Sc2GaAlN4 in Cm; PBE; a-axis lattice constant: 10.22 angstrom; b-axis lattice constant: 3.084 angstrom; lattice parameter c: 5.360 angstrom; mass density: 4.830 g/cm^3; average nearest-neighbor distance ⟨d$_{NN}$⟩: 2.122 angstrom; interaxial angle β in the conventional cell: 99.18 degrees
CuCrS$_{2}$ in R$\bar{3}$m; PBEsol; a-axis lattice constant: 3.467 angstrom; lattice parameter c: 20.29 angstrom; mass density: 4.239 g/cm^3; average nearest-neighbor distance ⟨d$_{NN}$⟩: 2.183 angstrom; shortest S–neighbor distance in the first coordination shell: 2.123 angstrom; longest S–neighbour distance in the first coordination sphere: 2.364 angstrom [measured: a = 3.482, c = 18.686 Å (rhombohedral)]
PbZnBiCl in P$\bar{6}$m2, (0001) plane strained biaxially by +2%; rev-vdW-DF2; strain along the (0001) plane normal: -0.657 %
2H-InAs, (0001) plane strained biaxially by -2%; PBEsol; strain along the (0001) plane normal: 1.169 %
Ta$_{2}$VC$_{3}$ in C2/c, applied [100]–[010] shear of +1.12%; LDA; density of states within about 0.4 eV of the Fermi energy: 0.444 states/eV per atom
In$_{2}$GaAl$_{4}$N$_{7}$ in Imm2; PET-OMAD-S (machine-learned potential); heat of formation: -0.88 eV per atom
Tl$_{2}$AuCuO$_{2}$ in C2/m; PBEsol; mass density: 9.217 g/cm^3; average nearest-neighbor distance ⟨d$_{NN}$⟩: 2.084 angstrom; a-axis lattice constant: 10.76 angstrom; interaxial angle β in the conventional cell: 103.8 degrees; mean distance d$_{avg}$ of the 3 nearest atoms from the Tl site: 2.634 angstrom
alpha-PbO in P4/nmm; LDA; volume per atom: 18.9 Å^3/atom [measured: volume 19.63 Å³/atom (78 K, diffraction)]